Simulation summary

1. MnBi2Se4, two-dimensional crystal: SCAN net magnetization 0.71 μB per atom
2. tetrataenite (NiFe), -0.75% uniaxial strain along [001]: PBEsol net magnetization 1.64 μB per atom; vs experimental value: unstrained Fe0.5Ni0.5 (alloy, Fm-3m): saturation moment per atom 1.65 μB (magnetisation)
3. CoNi3O4 (Cmmm, #65), +3% uniaxial strain along [001]: r²SCAN+rVV10 net magnetization 1.12 μB per atom
4. Cu3Al3VO8 (R-3m, #166): r2SCAN net magnetization 0.07 μB per atom